Computed values

When Na$_3$NbO$_4$ [Pmn2$_1$, No. 31] is calculated with r2SCAN meta-GGA, the mean atomic volume is 15.7 Å³/atom. Experimentally, Na3NbO4 (C2/m) has a volume of 12.25 Å³/atom (300 K, diffraction). We ran HSEsol on Na3Nb3Se2S4 [P-62m] and found that its theoretical bandgap is 0.79 eV. We ran HSE06+D3 on SrBi$_2$Se$_2$S$_2$ [R$\bar{3}$m, No. 166] and found that its mean atomic volume is 26.6 Å³/atom. When ordered Ta$_{0.5}$Nb$_{0.5}$BO$_4$ [I$\bar{4}$m2, No. 119] is calculated with r2SCAN meta-GGA, the net spin moment is 0.00 μ_B/atom. When Sc3Cu3Sb4 [I-43d] is calculated with HSE06 hybrid DFT, the theoretical bandgap is 0.56 eV. When TaCoO4 [I4_1md, no. 109] is calculated with r²SCAN+U, the modulus of elasticity in shear is 104 GPa and the modulus of elasticity is 269 GPa. When kravtsovite (PdAg$_2$S) is calculated with HSE06 hybrid DFT, the theoretical bandgap is 0.00 eV. We ran r2SCAN meta-GGA on Ga$_3$P$_4$H$_3$ [R3m, No. 160] and found that its mean atomic volume is 16.9 Å³/atom. When NaNbO$_3$ [R3c, No. 161] is calculated with r2SCAN meta-GGA, the modulus of elasticity in shear is 52.7 GPa and the modulus of elasticity is 138 GPa. We ran HSE06 hybrid DFT on RbPaF$_6$ [Cmme, No. 67] and found that its theoretical bandgap is 6.38 eV. We ran r²SCAN+rVV10 on LiYbSb [Pnma] and found that its enthalpy of formation is -1.06 eV atom⁻¹. When double perovskite NaLa$_2$OsO$_6$ is calculated with r2SCAN meta-GGA, the net spin moment is 0.00 μ_B/atom. When MgVO$_4$H$_2$ [P2/c, No. 13] is calculated with r²SCAN+D3, the crystallographic density D$_x$ is 3.75 g/cm³. When RbBi$_2$F$_7$ [Cmmm, No. 65] is calculated with r2SCAN meta-GGA, the enthalpy of formation is -2.68 eV atom⁻¹. When WICl$_2$ [Amm2, No. 38] is calculated with HSE06+D3, the enthalpy of formation is -0.57 eV atom⁻¹. When SrAgPb [P-6m2] is calculated with r2SCAN meta-GGA, the enthalpy of formation is -0.49 eV atom⁻¹. When Rb2AgInCl6 double perovskite [Fm-3m] is calculated with r²SCAN+rVV10, the net spin moment is 0.00 μ_B/atom. We ran HSE06 hybrid DFT on TiSi2O6 [Fdd2] and found that its theoretical bandgap is 6.28 eV. We ran r²SCAN+rVV10 on CrOF [I4/m] and found that its mean atomic volume is 12.6 Å³/atom. We ran G0W0 from r²SCAN on tetragonal Mg$_2$TiO$_4$ and found that its theoretical direct–fundamental quasiparticle gap difference (G₀W₀, electron–hole interaction neglected) is 0.00 eV. We ran r²SCAN+U on LiMgTiOsO6 [R3] and found that its enthalpy of formation is -2.38 eV atom⁻¹. We ran DFT (PBE) on Mg$_3$NF$_3$ [Pm$\bar{3}$m, No. 221] and found that its crystallographic density D$_x$ is 3.09 g/cm³, its formation energy with respect to competing phases is -8 meV atom⁻¹ and its cohesive energy is 4.43 eV atom⁻¹. Experimentally, it has a density of 3.18 g/cm³ (cubic, X-ray density, powder X-ray diffraction). When Zr2Cu6Be11 [R3m] is calculated with r2SCAN meta-GGA, the mean atomic volume is 10.7 Å³/atom. When TbMn2Si2 [I4/mmm] is calculated with DFT (PBE), the enthalpy of formation is -0.61 eV atom⁻¹. When RbSiF$_5$ [Pnma, No. 62] is calculated with PBE0, the theoretical smallest direct gap is 9.95 eV, the crystallographic density D$_x$ is 3.16 g/cm³ and the formation energy with respect to competing phases is 34 meV atom⁻¹. We ran HSE06 hybrid DFT on Rb$_2$HgBeF$_6$ [Fm$\bar{3}$m, No. 225] and found that its theoretical bandgap is 4.65 eV. We ran DFT (PBE) on PbFCl-type EuOCl and found that its enthalpy of formation is -2.60 eV atom⁻¹. In experiments on EuOCl (P4/nmm), the formation enthalpy is -3.121 eV/atom (solution calorimetry in 1.000 N HCl). When ZnC$_2$O$_4$ [C2/m, No. 12] is calculated with r2SCAN meta-GGA, the crystallographic density D$_x$ is 3.50 g/cm³, the formation energy with respect to competing phases is 180 meV atom⁻¹ and the cohesive energy is 5.25 eV atom⁻¹. We ran DFT (PBE) on TaCoSi [Pnma, No. 62] and found that its theoretical bandgap is 0.00 eV. We ran DFT (PBE) on ZrTa$_6$Nb$_2$S [P4/nmm, No. 129] (without spin polarization) and found that its mean atomic volume is 18.5 Å³/atom. When LaThPS3 [P21/m] is calculated with LAK, the theoretical LAK band gap is 0.57 eV. When NdAlTeO$_6$ [P$\bar{3}$1c, No. 163] is calculated with r²SCAN+rVV10, the crystallographic density D$_x$ is 5.83 g/cm³ and the formation energy with respect to competing phases is -8 meV atom⁻¹.